DFT results

* Si$_{3}$C (space group No. 160), As$_\text{Si}$ defect (next to 3 C), 1 in every 21 substituted: r2SCAN density of states within about 0.4 eV of the Fermi energy 0.134 states/eV per atom
* MgHg2Te3 (space group I-4m2), (100) surface, 4.6 Å film: PBE+D3 VBM depth below vacuum 5.33 eV
* ordered W$_{0.75}$Mo$_{0.25}$Si$_{2}$ (space group No. 65), Vac$_\text{Si}$ (q = 0) defect (next to 3 Mo, 5 Si and 2 W), 36-atom supercell, referenced to the pure elements: PET-MAD-S 1.6 (machine-learned potential) energy of formation 1.73 eV
* Li$_{2}$Ag$_{4}$SnGe (space group No. 166), Ag$_\text{Ge}$ (q = 0) defect, 32-atom supercell, referenced to the pure elements: PBE (remark: doubtful: it includes the strain energy of another functional's geometry) energy of formation 0.07 eV
* InS (space group No. 194), two-dimensional crystal, 1L nanosheet: PBE+D3(BJ)+SOC electron affinity 4.56 eV
* W$_{2}$Mo$_{2}$Te$_{5}$Se$_{3}$ (space group No. 8): PBE+D3(BJ) ΔE$_{f}$ -0.33 eV per atom
* MnB$_{2}$ (space group No. 191), Ag$_\text{Mn}$ defect, 1 in every 8 substituted: PBE density of states within about 0.4 eV of the Fermi energy 0.352 states/eV per atom, spin polarisation of the electronic states near the Fermi level 21.07 %, total spin moment m$_{s}$ of the cell 3.055 μB, largest local spin magnetic moment μ$_{spin}$ 2.279 μB
* TiSi, film, in (100) orientation,, ca. 7 Å thick, outermost titanium exchanged for zirconium: LDA calculated E$_{gap}$ 0.00 eV
* Ni$_{3}$Fe (space group No. 59): PBE a 4.062 angstrom, unit-cell parameter b 5.022 angstrom, c lattice constant 4.355 angstrom, mass per unit volume 8.670 g/cm^3, mean distance to the closest neighbouring atom 2.489 angstrom, minimum interatomic distance 2.486 angstrom
* cubic SrTiO$_{3}$ (space group No. 221), Vac$_\text{Ti}$ (q = 0) defect, 35-atom supercell, referenced to the pure elements: vdW-DF-cx (remark: doubtful: it includes the strain energy of another functional's geometry) energy of formation 15.57 eV
* ZrSn$_{3}$Se$_{8}$ (space group No. 164), two-dimensional crystal, 1L nanosheet: HSE06 VBM depth below vacuum 6.62 eV
* MoGeSi (space group No. 62): PBEsol density of states within about 0.4 eV of the Fermi energy 0.123 states/eV per atom
* CsCl, film, in (110) orientation,, ca. 14 Å thick, outermost chlorine exchanged for iodine: r²SCAN+D4 calculated E$_{gap}$ 3.84 eV
* (0001)-oriented β-Sn$_{3}$N$_{4}$ surface, 8.6 Å slab: HSE06 (remark: doubtful: the cell's symmetry or starting geometry may have kept it from a lower structure) electron affinity 5.42 eV
* Si$_{10}$C$_{8}$SnGe (space group No. 1): BLYP (remark: doubtful: it includes the strain energy of another functional's geometry) excess enthalpy over a mechanical mixture of Cm Si$_{5}$C$_{4}$Ge and Cm Si$_{5}$C$_{4}$Sn 0.883 meV atom⁻¹
* Mg2NCl (space group R-3m), neutral Mg vacancy, 28-atom cell: PBEsol total spin moment m$_{s}$ of the cell 2 μB, largest local spin magnetic moment μ$_{spin}$ 0.300 μB
* YC$_{6}$ (space group No. 194), C$_\text{i}$ (q = 0) defect, periodic cell with 42 atoms: PBE density of states within about 0.4 eV of the Fermi energy 0.201 states/eV per atom
* PbGeSi$_{6}$C$_{6}$Sn$_{2}$ (space group No. 6): PBE mass per unit volume 4.874 g/cm^3, mean distance to the closest neighbouring atom 2.018 angstrom, a 5.359 angstrom, unit-cell parameter b 3.240 angstrom, c lattice constant 14.87 angstrom, angle between the a and c axes of the conventional cell 90.07 °
* InSb$_{3}$Te$_{6}$ (space group No. 160), I$_\text{Te}$ defect (site 2 of 6), 1 in every 24 substituted: PET-OMAD-S (machine-learned potential) (remark: doubtful: it includes the strain energy of another functional's geometry) energy of substitution -0.22 eV
* trigonal Se (space group No. 154), Se$_\text{i}$ (q = 0) defect, 27-atom supercell, referenced to the pure elements: PBE+D3(BJ) (remark: doubtful) energy of formation 2.20 eV
* Hf$_{2}$GeSiO$_{8}$ (space group No. 82): PBE ΔE$_{f}$ -2.86 eV per atom
* ordered Mg$_{2}$Si$_{0.5}$Ge$_{0.5}$ (space group No. 123): PBE0 calculated E$_{gap}$ 1.12 eV
* Hf$_{2}$TiZrO$_{8}$ (space group No. 111): PBE (remark: doubtful: the cell and its end members may not have kept one structure) excess enthalpy over a mechanical mixture of P$\bar{4}$2m Hf$_{3}$ZrO$_{8}$ and P$\bar{4}$2m Ti$_{3}$ZrO$_{8}$ -30.63 meV atom⁻¹
* Ti$_{2}$N$_{2}$FBr, Vac$_\text{Ti}$ (q = 0) defect (4-fold site) in a sheet, 24-atom supercell, referenced to the pure elements: SevenNet-0 (machine-learned potential) energy of formation 8.67 eV
* (11$\bar{2}$0)-oriented TaVN$_{2}$ surface (space group No. 187), 5.7 Å slab: PBE density of states within about 0.2 eV of the Fermi energy 0.748 states/eV per atom
* Li$_{2}$GeO$_{3}$ (space group No. 36): SevenNet-l3i5 (machine-learned potential) mean atomic volume 11.1 Å³/atom [measured: volume = 10.66 Å³/atom (diffraction)]
* HfZrTiN3 (space group Imm2): PET-OMat-S (machine-learned potential) (remark: without LO-TO splitting) highest Γ-point phonon frequency 554 cm^-1
* ZrSnS$_{4}$ (space group No. 10), two-dimensional crystal, 2 monolayers: PBEsol electron affinity 6.40 eV
* Ga$_{4}$N$_{3}$P (space group No. 156), Ga$_\text{P}$ (q = 0) defect, periodic cell with 32 atoms: PBE density of states within about 0.4 eV of the Fermi energy 0.054 states/eV per atom
* FeSi, film, in (001) orientation,, ca. 9 Å thick, outermost iron exchanged for ruthenium: PBEsol total magnetic moment per atom 0.13 μB/atom
* (0001)-oriented C40 CrSi$_{2}$ surface, 10.5 Å slab: rSCAN (remark: doubtful: it includes the strain energy of another functional's geometry) surface energy 1.95 J/m2
* HfPtSe4 (space group P-3m1), neutral Cu interstitial, 24-atom cell, from the pure elements: r²SCAN+rVV10 (remark: doubtful: it includes the strain energy of another functional's geometry) energy of formation 0.67 eV